## PtGa2SiS6 (P-1)
HSE06+D3 results
calculated least direct gap: 1.77 eV
density: 4.57 g/cm³

## BiSbSe3 (R3m)
r²SCAN+rVV10 results
calculated least direct gap: 0.39 eV

## LiI (Fm-3m)
HSE06 results
calculated least direct gap: 5.27 eV
calculated band gap with spin-orbit coupling: 4.90 eV
experiment: band gap 6.1 eV (rock salt, mostly low-temperature values)

## MoSbS4 (P1)
r²SCAN+rVV10 results
calculated least direct gap: 1.23 eV

## MnVO2 (R-3m)
HSE06 results
calculated least direct gap: 2.47 eV

## orthorhombic CaGe2O5
r2SCAN results
calculated least direct gap: 3.70 eV

## Cu(OH)Br (P21/c)
HSE06+D3 results
calculated least direct gap: 2.53 eV
density: 4.87 g/cm³

## (AsF3)(BF3) (P21)
r²SCAN+rVV10 results
calculated least direct gap: 6.60 eV

## ZnSnS (P21)
r²SCAN+rVV10 results
calculated least direct gap: 0.40 eV

## BiNiO2F (Cc)
HSE06 results
calculated least direct gap: 3.57 eV

## Ca2Os2O7 (P3121)
HSE06 results
calculated least direct gap: 0.95 eV
experiment: Ca2Os2O7 (weberite, orthorhombic, Imma): band gap 0.24 eV (20 K, optical reflectance)

## GaMoO3 (R-3)
r²SCAN+U results
calculated least direct gap: 3.60 eV

## K2Ba(O2)2 (I4/mmm)
HSE06 results
calculated least direct gap: 1.44 eV
calculated band gap with spin-orbit coupling: 1.22 eV

## CaZnUO5 (Pca21)
r2SCAN results
calculated least direct gap: 2.17 eV

## NaBaTaReO6 (P63mc)
HSE06 results
calculated least direct gap: 2.20 eV
density: 7.94 g/cm³
energy above competing phases: 36 meV/atom

## ReTeS (F-43m)
r²SCAN+rVV10 results
calculated least direct gap: 0.79 eV